We ran PBEsol+DMFT on monoclinic Gd₂Mn₂O₇ in C2/m (ε_[100] = -3.6%, uniaxial) and found that its maximum PM-phase persistent d-shell moment is 2.795 Bohr magnetons and its largest unscreened (instantaneous) d-shell local moment is 3.086 Bohr magnetons.
We ran r2SCAN+D3(BJ) on orthorhombic C₈O₄Te₂ in Pnnm ((001) biaxial strain, ε∥ = +3%, ε⊥ = 0) and found that its calculated minimum direct band gap is 1.032 eV.
We ran HSEsol on Fe4Si3Ge3 in C222 and found that its calculated VBM–CBM gap is 0.76 eV.
When Ni3AuSn2Sb in Cm is calculated with AM05, the near-Fermi-level density of states (DOS, window half-width ≈ 0.2 eV) is 0.477 states/eV per atom.
When MoP in P63/mmc (+2% biaxial strain in the (0001) plane, other dimensions held) is calculated with LDA (remark: without LO-TO splitting), the highest phonon wavenumber at q = 0 (without LO–TO splitting) is 448 cm-1. As measured, unstrained MoP (P-6m2) has a highest zone-centre phonon of 409 cm⁻¹ (single crystal, Raman at room temperature).
We ran HSE06 on hexagonal K₂Cd in P6/mmm and found that its bulk modulus K is 6 GPa.
We ran PBEsol on LuCu2Si in Cmcm (on the lattice of YCu2Si) and found that its near-Fermi-level density of states (DOS, window half-width ≈ 0.2 eV) is 0.427 states/eV per atom.
When tetragonal Ta₂Cd in I4/mmm is calculated with HSE06, the single-crystal elastic constant C44 is 114.8 GPa.
We ran rVV10 on monoclinic C₃Cl₃BrN₂S₃ in P2₁/m (remark: without LO-TO splitting) and found that its highest phonon wavenumber at q = 0 (without LO–TO splitting) is 1366 cm-1.
When tetragonal ditungsten boride (W₂B) in I4/mcm (ε_[001] = -2.25%, uniaxial) is calculated with HSE06, the near-Fermi-level density of states (DOS, window half-width ≈ 0.2 eV) is 0.454 states/eV per atom, the elastic strain energy is 9.224 meV/atom and the stress along the uniaxial loading direction (positive for tension) is -10.94 GPa.
We ran r2SCAN on tetragonal K₄Cd₄As₂BiSb in I4mm (under biaxial strain of -1.2% in the (110) plane) and found that its elastic strain energy is 1.663 meV/atom and its mean in-plane normal stress in the tension-positive convention is -0.754 GPa.
We ran PET-OMat-S (machine-learned potential) on tetragonal Hf₂Cu₂PbSiAs₂ in P-4m2 and found that its ΔEf is -0.28 eV atom⁻¹.
When monoclinic C₄H₁₀Se in P2₁ (at 3 GPa) is calculated with rVV10 (remark: without LO-TO splitting), the highest phonon wavenumber at q = 0 (without LO–TO splitting) is 3079 cm-1.
We ran PET-OMat-S (machine-learned potential) on rhombohedral HfTa₃O₆ in R-3 and found that its bulk modulus K is 137 GPa.
We ran r2SCAN on In4AlP2Sb3 in Imm2 (on the lattice of In4AlAs2Sb3) and found that its mean nearest-neighbour distance is 2.698 Å and its average of the 4 shortest interatomic distances from the P site is 2.615 Å.
When CuSn2O3 in P4mm (-1.5% uniaxial strain along [110]) is calculated with OFR2, the near-Fermi-level density of states (DOS, window half-width ≈ 0.4 eV) is 0.247 states/eV per atom.